| Compound | Space group | Case | Method | Magnetic moment [μB/atom] | lab value |
|---|---|---|---|---|---|
| KCrS$_2$O$_8$ | #147 | - | r2SCAN meta-GGA | 0.25 | saturation moment per atom = 0.25 μB (powder, 1.8 K, magnetisation against field) |
| Ru-Co-Pt-Ag compound Ru$_2$CoPt$_4$Ag | #123 | - | GGA-PBEsol | 0.50 | - |
| SrB$_2$MnO$_6$ | #148 | two-up, one-down spin sequence | vdW-DF2 | 0.10 | - |
| Sn₂Cu₂Ce | I4/mmm | - | DFT-LDA | 0.14 | - |